According to HSE03, Ti5Mo4 [#164] (+2.4% biaxial strain parallel to (10-10)) has a mean atomic volume of 16.2 Å³ per atom.
According to DFT-r2SCAN, Zr3N4 [#62] has a mean atomic volume of 12.4 Å³ per atom. Experimentally, Zr3N4 (I-43d) has a volume of 10.94 Å³/atom (diffraction).
At the DFT-r2SCAN level, TiCr5Tl2 [#115] shows a mean atomic volume of 14.7 Å³ per atom.
At the DFT-PBEsol level, RbCrSe2 [#166] (parallel spins) shows a mean atomic volume of 23.9 Å³ per atom.